crystal, space group, case, method, result, observed
ordered AuBr₀.₅Cl₀.₅, Pmma, -, r²SCAN+rVV10, volume 26.2 Å³ per atom, -
AlBr₂F, Cmc2₁, -, r²SCAN, density 2.46 g/cm³; energy above competing phases 64 meV/atom; cohesive energy 3.84 eV/atom, -
BaGaGeH, P3m1, -, DD-r²SCANH with spin-orbit coupling, excess of the least direct gap over the band gap by DD-r2SCANH 0.00 eV, -
PdP₄S₅, P2₁/m, -, r²SCAN+rVV10, density 2.82 g/cm³; energy above competing phases 105 meV/atom; cohesive energy 3.60 eV/atom, -
LuAgTe₂, P-42₁m, -, r²SCAN, electronic permittivity 9.98, -
Nb₂MoPd₂, I4/mmm, -, r²SCAN, net moment 0.00 μB per atom, -
MgRh₄Al₃, Im-3m, -, GGA-PBEsol, phonon-limited resistivity at 300 K along the best direction 2.97 μΩ cm; ratio of the highest to the lowest resistivity by direction 1.00; phonon-limited resistivity at 77 K by Ziman's formula 0.33 μΩ cm; rise of the phonon-limited resistivity with temperature at 300 K 0.39 % per K; Drude lifetime of the electrons at 300 K 68.9 fs; plasma energy in PBEsol 4.89 eV, -
Mg₅InGa, P4/mmm, -, r²SCAN, net moment 0.00 μB per atom, -
ordered TaSe₁.₅S₁.₅, Pm, -, r²SCAN, width of the hyperbolic range of photon energy 1.31 eV; chroma C* 12; lightness L* 68; redness a* -1; yellowness b* 12; share of sunlight that a flat surface absorbs 56 %, -
Li₃LaMoN₄, I222, -, r²SCAN, volume 12.1 Å³ per atom, -
OsRhAl₂, Fm-3m, -, "phonons alone in r²SCAN, at 300 K", mean free path of electrons at 300 K in r2SCAN 42.3 nm, -
La₅Mg₂Be₄Si₆, Pmmm, -, r²SCAN, energy of formation -0.58 eV per atom, -
HoCuAl₂, Cmcm, -, GGA-PBEsol, bulk modulus 96 GPa, -
RbRh₂TaO₆, R-3, temperature: 300, r²SCAN, "lattice thermal conductivity in its best direction at 300 K by the Boltzmann equation in r2SCAN 2.43 W/(m K); lattice thermal conductivity in r2SCAN at 300 K in the worst direction 0.81 W/(m K); ratio of the lattice thermal conductivity in r2SCAN at 300 K in the best direction to that in the worst 3.0; mean lattice thermal conductivity with one isotope of each element at 300 K by the Boltzmann equation in r2SCAN 1.89 W/(m K); mean width of the phonons, as a share of their frequency, in r2SCAN at 300 K 4.2 %; share of the lattice thermal conductivity that is tunnelling between modes at 300 K by the Boltzmann equation in r2SCAN 18 %", -
1T-Nb₂CS₂, P-3m1, -, r²SCAN, energy of formation -1.03 eV per atom, -
ScWTcOs, Pmma, -, r²SCAN, net moment 0.00 μB per atom, -
GaAlHfS5, P-3m1, -, r²SCAN+rVV10, density 4.32 g/cm³; energy above competing phases 19 meV/atom; cohesive energy 4.91 eV/atom, -
Sc₂N, R-3m, -, anisotropic Eliashberg theory in PBEsol, superconducting temperature by anisotropic Eliashberg theory 0.0 K, -
RbCuSe, P6₃/mmc, -, HSE, calculated band gap 1.33 eV, -
Na₂MgGeO₄, I-4, -, r²SCAN, "highest vibration at Γ, without the longitudinal shift 761 cm⁻¹; frequency of the strongest Raman line 761 cm⁻¹; scattering efficiency of the strongest Raman line above 50 cm⁻¹ 53.5 10⁻⁹ per cm and steradian; scattering efficiency of all the Raman lines above 50 cm⁻¹, longitudinal ones aside 110.8 10⁻⁹ per cm and steradian; share of the strongest Raman line in the area of all above 50 cm⁻¹, longitudinal ones aside 48 %", -
AgInTe2, I-42d, -, r²SCAN+rVV10, volume 33.5 Å³ per atom, volume = 33.02 Å³/atom (diffraction)
K2MgPdF6, C2/m, no spin, rev-vdW-DF2, density 3.51 g/cm³, -
Ca₃BN₄, Cmmm, -, GGA-PBEsol, net moment 0.00 μB per atom, -
RbTi₂O₂F₅, Pmm2, -, "r²SCAN with independent particles and HSE06's gap, at 589 nm", "birefringence at 589 nm, if that lies below the direct gap 0.390; refractive index at 589 nm, if that lies below the direct gap 1.70", -